Crystal, Symmetry, Case, Method, Result, experiment
PdPtSe2, P42/m, (001) surface, r2SCAN meta-GGA, work function 5.14 eV, -
tetragonal lanthanum titanium nitride (La3Ti2N6), I4/mmm, -, r2SCAN meta-GGA, net magnetic moment 0.00 μB/atom, -
orthorhombic Al6ILiSb6, Pmn21, -, r²SCAN+rVV10, bulk modulus 45 GPa, -
tetragonal GaGeTe2Ti2, P-4m2, -, r2SCAN meta-GGA, volume 19.4 Å³/atom, -
Rb2SrO2, R-3m, -, HSE06 hybrid DFT, calculated band gap 0.89 eV, -
orthorhombic BMg2O5Sc, Pbam, -, r2SCAN meta-GGA, shear modulus 91 GPa; Young's modulus 230 GPa, -
trigonal Ge3OSi, P3, -, HSE06 hybrid DFT, calculated band gap 0.94 eV, -
tetragonal BiPo2Zr, I4/mcm, no spin, r²SCAN+D4, density 9.73 g/cm³; states at Fermi level 0.867 per eV per atom, -
orthorhombic Al3BO6, Pnma, -, r²SCAN+rVV10, net magnetic moment 0.00 μB/atom, -
orthorhombic Mg-Au-Ga compound MgAuGa, Pnma, -, r2SCAN meta-GGA, bulk modulus 88 GPa, -
monoclinic K3Po2Sc3Se4, C2/m, neutral missing Se atom, r2SCAN meta-GGA, change of the net moment by a vacancy 1.12 μB, -
cubic La, Fm-3m, -, r²SCAN+rVV10, volume 37.0 Å³/atom, La (P63/mmc): volume = 37.42 Å³/atom (diffraction)